DFT results

ZnTe (zinc telluride) in P63mc, at 4 GPa | GW (G₀W₀@r²SCAN) | calculated smallest valence-to-conduction band gap at the same k-point 2.814 eV [observed: ZnTe (cubic, F-43m) at ambient pressure: band gap 2.26 eV (300 K)]
BrH2La in R-3m, at 3 GPa | HSE06+D3 | relative volume change -8.129 %
Ag2BaSeTe in P3m1 | PBEsol | lowest q = 0 optical phonon frequency ν_opt (minus sign if imaginary) 30.69 cm-1
MgTiCu2 in Fm-3m | r2SCAN | calculated bandgap 0.00 eV
gold rhodium selenide AuRhSe2 in R-3m | HSE06 (remark: doubtful: two programs disagree under PBEsol) | mean atomic volume 21.9 Å³ per atom
tantalum titanium tungsten silicide TaTiWSi6 in Fmm2 | r2SCAN | density 7.676 g/cm^3 | avg. NN distance r_NN 2.623 Å | unit cell dimension a 4.570 Å | lattice constant b 8.030 Å | c 13.70 Å | ⟨d_NN⟩ (Ti site, 10-fold coordination) 2.658 Å
AlN in R3m | r2SCAN | density 3.265 g/cm^3 | avg. NN distance r_NN 1.890 Å | unit cell dimension a 3.096 Å | c 37.68 Å | shortest distance between aluminum and a neighbouring atom 1.889 Å [observed: AlN (point group 6mm, P63mc): density 3.26 g/cm³]
CdZn3Hg2S5Se in Cm, +1.2% biaxial strain in the (001) plane | Stillinger-Weber (force field) | mean atomic volume 23.0 Å³ per atom
beryllium copper gallium selenide Be2CuGaSe4 in I-42m | PBEsol+D3(BJ) | enthalpy of formation -0.56 eV atom⁻¹
Rb2Te in P4/nmm | HSE06 | density 3.434 g/cm^3 | avg. NN distance r_NN 3.606 Å | unit cell dimension a 5.538 Å | c 9.413 Å | average Rb-site bond length (first coordination sphere) 4.080 Å [observed: Rb2Te (phase not stated): density 3.62 g/cm³ (pycnometric)]
BaCF in C2/m | PBEsol | m_e* 0.95 m₀
SnC (tin monocarbide) in P42/mnm, +1% uniaxial strain along [001], other dimensions held | r²SCAN+D3(BJ)-ATM (remark: doubtful) | average ε_∞ 8.928 | long-wavelength refractive index n_∞ averaged over polarisation directions 2.988
SiO2 (silicon(IV) oxide) in C2221, +4.5% uniaxial strain along [001], other dimensions held | PBEsol (remark: without LO-TO splitting) | highest Γ-point phonon frequency 1212 cm-1 [observed: unstrained SiO2 (P42/mnm): highest zone-centre phonon 966.2 cm⁻¹ (Raman)]
AsMgO3 in R-3 | PBEsol | bulk modulus B_0 165 GPa
h-boron nitride in P63/mmc, +2.4% uniaxial strain along [1-100] | r²SCAN+rVV10 (remark: doubtful: two programs disagree under rev-vdW-DF2) | c 6.455 Å [observed: unstrained BN (hexagonal (h-BN), P63/mmc): a = 2.504, c = 6.661 Å]
zinc-blende ZnS in F-43m, +1.6% biaxial strain in the (110) plane, other dimensions held | r2SCAN | avg. NN distance r_NN 2.354 Å | distance from sulfur to the closest atom in its first coordination shell 2.354 Å | longest S bond length in the first coordination shell 2.363 Å
Hg2Mg2S3Se in R3m, -2% biaxial strain in the (11-20) plane | HSE06 | calculated bandgap 1.09 eV
barium gold silicide BaAu3Si in R3m | r2SCAN | enthalpy of formation -0.61 eV atom⁻¹
AlAsSeSi in P3m1, +2% uniaxial strain along [11-20] | rVV10 | lowest q = 0 optical phonon frequency ν_opt (minus sign if imaginary) 66.38 cm-1
Ca2MgGa3 intermetallic in R-3m, on the lattice of Ca2MgAl3 | AM05 | density of states within about 0.2 eV of the Fermi energy 0.490 states/eV per atom
lead magnesium tin telluride Pb2MgSnTe4 in R-3m | r2SCAN | density 6.899 g/cm^3 | avg. NN distance r_NN 3.141 Å | unit cell dimension a 4.486 Å | c 44.25 Å | ⟨d_NN⟩ (Mg site, 6-fold coordination) 3.041 Å
CdPSeS2 in C2/m | rVV10 | mean atomic volume 24.1 Å³ per atom
CdPb4Se4Te in I4/m | r2SCAN | mean atomic volume 29.3 Å³ per atom
OSe2Sr3 in P-3m1 | SevenNet-0 (machine-learned potential) | mean atomic volume 26.1 Å³ per atom
ordered Mg0.2Cd0.8Te in I-4m2 | PBEsol | Debye characteristic temperature from elastic data 163.2 K
BaNa2Y in P4/mmm | rMS-RPBEl (remark: doubtful: it includes the strain energy of another functional's geometry) | enthalpy of formation 0.31 eV atom⁻¹
nickel platinum fluoride NiPtF6 in R-3, +0.75% biaxial strain in the (10-10) plane | HSE06 | c 13.72 Å | density 6.025 g/cm^3 | avg. NN distance r_NN 1.943 Å | distance from platinum to the closest atom in its first coordination shell 1.934 Å | longest Pt bond length in the first coordination shell 1.935 Å | strain perpendicular to the (10-10) plane -0.547 % [observed: unstrained NiPtF6 (LiSbF6 type, R-3): density 6.35 g/cm³ (powder); unstrained NiPtF6 (R-3): c = 13.756 Å (single crystal, X-ray diffraction)]
Be2HgZnTe4 in P3m1 | LDA | hole effective mass (harmonic mean over directions) 0.206 m₀
AlIn5N3P3 in P3m1 | LDA (remark: doubtful: it includes the strain energy of another functional's geometry) | enthalpy of formation -0.16 eV atom⁻¹
Na2InBiIBr5 in P1 | HSE06 | calculated bandgap 2.47 eV
beryllium cadmium selenide BeCd2Se3 in Cc | LDA | mean atomic volume 23.0 Å³ per atom
PbBiO2Br (lead bismuth oxybromide) in I4mm | HSE06 | calculated smallest valence-to-conduction band gap at the same k-point 2.950 eV [observed: PbBiO2Br (alloy, I4/mmm): band gap 2.3 eV (absorption edge in diffuse reflectance at ambient pressure)]